DFT results

- monoclinic Ag2MgSiS4 in Pc, monoclinic: evGW0 theoretical bandgap 3.6 eV
- tetragonal Ba3In2O5F2 in I4/mmm, tetragonal: HSE theoretical min. direct gap 4.30 eV, theoretical band gap with SOC 3.22 eV
- orthorhombic Bi3NbO7 in C2221, orthorhombic, interstitial Ni: r2SCAN, against HSE06's band edges donor ionisation energy (EC − ED) 0.78 eV, ionisation energy of the defect's deepest level with respect to the closer band edge 1.23 eV
- tetragonal Hf2Ge in I4/mcm, tetragonal: GGA-PBEsol density 12.66 g/cm3, ΔE vs. competing phases -46 meV/atom, D(EF) 0.42 per eV per atom
- hexagonal cesium magnesium chloride in P63/mmc, hexagonal: evGW0 from r2SCAN lowest direct quasiparticle bandgap at the evGW₀ level 8.95 eV [lab value: band gap 8.5 eV]
- Ni2V2O7 in P21/c: r2SCAN+U theoretical specific capacity for lithium insertion 79 mAh/g
- monoclinic LaTaN3 in P21/c, monoclinic: r²SCAN cell volume per atom 14 Å³ per atom
- triclinic Cu2ZnSnTe3Se in P1, triclinic, (112)-oriented surface: r2SCAN+rVV10 surface energy σ 0.5 J/m2